Simulation summary

Ta2GeSeTe (P3m1, #156)
functional: r2SCAN+rVV10
formation energy from the elements: -0.39 eV atom⁻¹

TaCr2InB4 (Pmmm, #47)
functional: PBEsol
bulk modulus B0: 222 GPa

LaHfSbO6 (P312, #149), +0.5% biaxial strain in the (11-20) plane
functional: MS1
atomic volume: 14.5 Å3/atom

Au3AsSe4 (P-43m, #215)
functional: BEEF-vdW
electronic DOS in a window of about ±0.2 eV centered on the Fermi energy: 0.655 states/eV per atom
GH: 7.79 GPa
E_VRH: 22.26 GPa
C11: 57.52 GPa
C12: 48.90 GPa
C44: 11.59 GPa

GaBP2 (R3m)
functional: vdW-DF3-opt2
S-wave velocity of the polycrystalline material: 4.522 km s⁻¹
Debye temperature (elastic): 592.4 K

NdMgPO (R-3m, #166)
functional: HLE16
magnetic moment: 0.75 μ_B/atom

MgZn2O3 (I-4m2), +2% biaxial strain in the (110) plane, other dimensions held
functional: PBEsol
computed VBM–CBM gap: 1.25 eV
expt.: MgZn2O3 (alloy, P63mc): band gap 3.99 eV (film, optical transmission)

C2N2Te (Cmce, #64)
functional: r2SCAN+D4
atomic volume: 22.0 Å3/atom

Ta4Pd3Au (Pm, #6), -0.5% biaxial strain in the (100) plane
functional: PBEsol
electronic DOS in a window of about ±0.2 eV centered on the Fermi energy: 0.706 states/eV per atom

BaBiBS4 (C2/m, #12)
functional: PBEsol
hole effective mass (harmonic mean over directions): 0.685 m_e

Pt6Ga8Si (R-3)
functional: r2SCAN
electronic DOS in a window of about ±0.4 eV centered on the Fermi energy: 0.204 states/eV per atom

Ni2SiO4 spinel, -0.5% uniaxial strain along [111]
functional: HSE06
unit-cell parameter a: 8.043 angstrom
crystallographic density Dx: 5.348 g/cc
average nearest-neighbor distance: 1.770 angstrom
minimum distance from Si to its nearest neighbors: 1.654 angstrom
longest Si bond length in the first coordination shell: 1.655 angstrom
mean transverse strain ε_trans: 0.150 %
expt.: unstrained Ni2SiO4 (Fd-3m): a = 8.044 Å (single crystal, 296 K, single-crystal X-ray diffraction at 23 C); unstrained Ni2SiO4 (spinel, Fd-3m): density 5.35 g/cm³ (298 K, X-ray)

yellow HgI2 (Cmc21, #36)
functional: r2SCAN+rVV10
remark: doubtful
hole effective mass (harmonic mean over directions): 0.888 m_e
expt.: HgI2 (phase not stated): hole mass 1.03 m_e (single crystal, in the basal plane, 1.2 K, cyclotron resonance)

WNi7 (P-6m2, #187)
functional: PBEsol
optical reflectivity at a wavelength of 589 nm: 64.76 %
real refractive index (589 nm): 3.975
extinction coefficient k at 589 nm: 4.513
real refractive index (193 nm): 1.272
extinction coefficient k at 193 nm: 1.776

Ta4Pd (I4/m, #87), at 5 GPa
functional: WC
electronic DOS in a window of about ±0.2 eV centered on the Fermi energy: 0.888 states/eV per atom

InGaS2Se (Cm, #8)
functional: PET-OMat-S (machine-learned potential)
remark: without LO-TO splitting
ω_max(Γ): 307 cm⁻¹

InSiO3 (P-31m, #162)
functional: PBEsol
atomic volume: 13.6 Å3/atom

ordered Sr0.5Ca0.5PdO3 (Amm2, #38), -0.8% uniaxial strain along [010]
functional: TASK
hole effective mass (harmonic mean over directions): 2.164 m_e

YZnGa2 (P4/nmm, #129)
functional: PET-OMAD-S (machine-learned potential)
lowest optical phonon frequency at Γ (imaginary shown as negative): 48.27 cm⁻¹

Mn3Pb (P4mm, #99)
functional: LDA
electronic DOS in a window of about ±0.4 eV centered on the Fermi energy: 1.087 states/eV per atom
highest spin magnetic moment among all atomic sites: 3.290 Bohr magnetons

Sc2Pd9Ga (P4/mmm)
functional: r2SCAN
atomic volume: 15.4 Å3/atom

TiSi3O8 (P2/m, #10)
functional: r2SCAN
computed minimum direct energy gap: 1.586 eV

Co3IrGe4 (C2/m, #12)
functional: SevenNet-0 (machine-learned potential)
atomic volume: 14.0 Å3/atom

ordered Cd0.25Hg0.25Zn0.5Te (Pm, #6)
functional: PBEsol
electron band mass: 0.04 m_e

Ni3Sn2Sb (P4/mmm)
functional: PBEsol+DMFT
maximum long-time d-shell magnetic moment in the paramagnetic phase: 0.033 Bohr magnetons
largest instantaneous d-shell magnetic moment: 0.937 Bohr magnetons
quasiparticle mass enhancement: 1.201

Cs3RhF6 (C2/m, #12), +1% uniaxial strain along [010]
functional: B3PW91
computed minimum direct energy gap: 4.813 eV

NiVO4 (P2/c, #13), at 6 GPa
functional: WC
magnetic moment: 0.16 μ_B/atom

Y3PS2 (C2/m, #12), Immm order
functional: MS2
electronic DOS in a window of about ±0.4 eV centered on the Fermi energy: 0.360 states/eV per atom

ordered Ba0.2Sr0.8O (C2/m, #12)
functional: rigid-ion Morse (force field)
GH: 38.20 GPa
E_VRH: 97.14 GPa
Poisson's ratio (Hill): 0.272
polycrystalline longitudinal sound velocity: 4.786 km s⁻¹
S-wave velocity of the polycrystalline material: 2.681 km s⁻¹
Debye temperature (elastic): 340.6 K

URe2 (Cmcm, #63), +1% biaxial strain in the (001) plane
functional: r2SCAN
longest U bond length in the first coordination shell: 2.674 angstrom
perpendicular strain ε⊥ along the (001) normal: -1.216 %

HI3 (P21/m)
functional: HSE06+D3
computed VBM–CBM gap: 1.82 eV

TiMoMn4 (F-43m, #216), +1.6% biaxial strain in the (001) plane, other dimensions held
functional: r2SCAN
remark: doubtful: the average over energy may be far from the value at the Fermi level itself, and can even change the other way
electronic DOS in a window of about ±0.2 eV centered on the Fermi energy: 1.512 states/eV per atom